Computed values

Crystal, Space group, System, Functional, Remark, Result, measured
ZnMnTe2, Cm, -, HSE06, -, maximum spin magnetic moment on a single atom 4.434 μ_B, -
NiNaKF5, C2/m, -, PBE+U, -, maximum spin magnetic moment on a single atom 2.300 μ_B, -
α-manganese(III) oxide, Ia-3, +1.5% strain applied along the [001] axis, PBEsol, -, maximum spin magnetic moment on a single atom 3.284 μ_B; strain-induced change in total energy 1.351 meV/atom; applied uniaxial stress (σ > 0 for tension) 2.801 GPa, "unstrained Mn2O3 (Pbca): ordered moment = 3.5 μB (for Mn, 2 K, neutron powder diffraction)"
MnCsAsO4, Pnma, -, r2SCAN, -, maximum spin magnetic moment on a single atom 4.490 μ_B, -
MnTe, Cmc21, -, PBE, -, maximum spin magnetic moment on a single atom 4.686 μ_B, "MnTe (NiAs type, P63/mmc): ordered moment = 5 μB (for Mn)"
Co2Na7KO6, C2/m, -, r2SCAN, -, maximum spin magnetic moment on a single atom 2.510 μ_B, -
SrFe2SiO6, C2, -, r2SCAN, -, maximum spin magnetic moment on a single atom 4.120 μ_B, -
TiLa3O6, Pm, -, PBEsol+U, -, maximum spin magnetic moment on a single atom 0.729 μ_B, -
FeCu2SiTe4, Fmm2, -, PBE0, -, maximum spin magnetic moment on a single atom 3.396 μ_B, -
MnCdSe2, R3m, -, WC, -, maximum spin magnetic moment on a single atom 4.284 μ_B, -
KCrO2 (potassium chromite), C2/m, +1% (100) biaxial strain, PBEsol, -, "maximum spin magnetic moment on a single atom 2.601 μ_B; strain-induced change in total energy 1.489 meV/atom; average in-plane normal stress (+ tensile, − compressive) 2.219 GPa", -
IrAg3N, Pm-3m, -, r2SCAN, doubtful, maximum spin magnetic moment on a single atom 0.618 μ_B, -
LiMnSi2O6, C2/c, -, r2SCAN, -, maximum spin magnetic moment on a single atom 3.760 μ_B, -
Li2MnV3O8, P63mc, -, PBE, -, maximum spin magnetic moment on a single atom 3.646 μ_B, -
VWNb2O8, Cmm2, -, HSEsol, -, maximum spin magnetic moment on a single atom 2.051 μ_B, -
CuVI2H, P2/m, same cell size and shape as VCuI2F, LDA, -, maximum spin magnetic moment on a single atom 1.920 μ_B, -